C1 N2 Nb2 Ta1 (No. 44), +1.5% biaxial strain in the (001) plane
functional: DFT-PBEsol
volume per atom: 10.9 Å3/atom

Ir2 Li1 Na1 O4 (No. 10), +1.2% biaxial strain in the (010) plane
functional: SevenNet-0 (machine-learned potential)
volume per atom: 11.1 Å3/atom

ordered Mg0.25Zn0.75O (No. 156)
functional: DFT (LDA)
volume per atom: 11.5 Å3/atom

Pd3GaBiS2 (R-3m), -1.5% biaxial strain in the (10-10) plane
functional: SevenNet-l3i5 (machine-learned potential)
volume per atom: 18.9 Å3/atom

ordered Ta0.5Nb0.5P4 (No. 123)
functional: PET-OMat-S (machine-learned potential)
volume per atom: 17.0 Å3/atom

W2O3S3 (Cmm2), at 2 GPa
functional: rev-vdW-DF2
volume per atom: 20.4 Å3/atom

Al5 Cu1 W2 (No. 123), +0.8% biaxial strain in the (110) plane
functional: PET-MAD-S 1.6 (machine-learned potential)
volume per atom: 14.7 Å3/atom

Ge1 N2 O1 Si1 (No. 9)
functional: DFT (LDA)
volume per atom: 12.7 Å3/atom

ordered Ge0.25Si0.75 (No. 31), +0.75% biaxial strain in the (001) plane
functional: MACE-MPA-0 (machine-learned potential)
volume per atom: 21.2 Å3/atom

Ta6HfSiC4 (P-6m2)
functional: DFT-PBE
volume per atom: 13.7 Å3/atom

Ge2 O6 Ti1 Zr1 (No. 99)
functional: DFT-r2SCAN
volume per atom: 13.1 Å3/atom

Ba1 Bi4 Ca1 Mn2 (No. 99), -1% biaxial strain in the (100) plane
functional: DFT-PBEsol
remark: not the ground state
volume per atom: 28.1 Å3/atom

Re1 S2 Se2 W1 (No. 187), at 4 GPa
functional: optB88-vdW
volume per atom: 18.6 Å3/atom

GaAl6P7 (R3m), +1% uniaxial strain along [1-100]
functional: MACE-MPA-0+D3(BJ) (machine-learned potential)
volume per atom: 20.2 Å3/atom

spinel LiV2O4, -1.5% uniaxial strain along [001]
functional: CHGNet 0.3.0 (machine-learned potential)
volume per atom: 10.7 Å3/atom
expt.: unstrained LiV2O4 (Fd-3m): volume = 10.00 Å³/atom (295 K, diffraction)

CsCl-type MgPd (No. 221)
functional: DFT-PBE
volume per atom: 16.1 Å3/atom
expt.: volume = 15.78 Å³/atom (diffraction)

Ge2 O6 Ti1 (No. 21)
functional: AM05
volume per atom: 17.7 Å3/atom

Li1 Nb1 O7 Se2 (No. 63)
functional: vdW-DF-cx
volume per atom: 13.2 Å3/atom

O6 Pd3 Te1 (No. 146)
functional: DFT-PBEsol
volume per atom: 12.2 Å3/atom

zinc-blende ZnSe
functional: PBE+D3(BJ)
volume per atom: 22.5 Å3/atom
expt.: volume = 22.76 Å³/atom (diffraction)

CdAs2 (I4122), +2% biaxial strain in the (001) plane
functional: DFT (LDA)
volume per atom: 24.6 Å3/atom

ZrTiSe4 (P2/m), -1.2% biaxial strain in the (100) plane
functional: r2SCAN+D3(BJ)
volume per atom: 23.3 Å3/atom
expt.: unstrained ZrTiSe4 (P2/m): volume = 23.13 Å³/atom (diffraction)

Cl3 P1 (No. 173)
functional: rev-vdW-DF2
volume per atom: 28.7 Å3/atom

ordered W0.25Mo0.75Se2 (No. 187)
functional: rev-vdW-DF2
volume per atom: 20.5 Å3/atom

Ge1 Mo1 Si5 W2 (No. 42), +1.6% biaxial strain in the (001) plane
functional: PET-OMAD-S (machine-learned potential)
volume per atom: 13.9 Å3/atom

Sc2GeSiO7 (Cm), +1.5% biaxial strain in the (001) plane
functional: MACE-MPA-0+D3(BJ) (machine-learned potential)
volume per atom: 12.3 Å3/atom

Hf1 O5 Sc2 (No. 36), -3.6% uniaxial strain along [100]
functional: WC
volume per atom: 13.1 Å3/atom

Hf1 O3 Se5 Ti3 (No. 25)
functional: SevenNet-l3i5 (machine-learned potential)
volume per atom: 20.0 Å3/atom

Ge2 Ni1 Pt3 Si2 (No. 6), +1.6% biaxial strain in the (010) plane
functional: vdW-DF-cx
volume per atom: 15.3 Å3/atom

Ba1 Si2 (No. 191), at 2 GPa
functional: SevenNet-0 (machine-learned potential)
volume per atom: 24.6 Å3/atom
expt.: Ba1 Si2 (P6/mmm) at ambient pressure: volume = 26.87 Å³/atom (diffraction)

Hf1 O6 Ru1 Sr2 (No. 123), at 5 GPa
functional: SevenNet-0 (machine-learned potential)
volume per atom: 13.0 Å3/atom

Se2 Te2 W1 Zr1 (No. 156)
functional: rev-vdW-DF2
volume per atom: 25.0 Å3/atom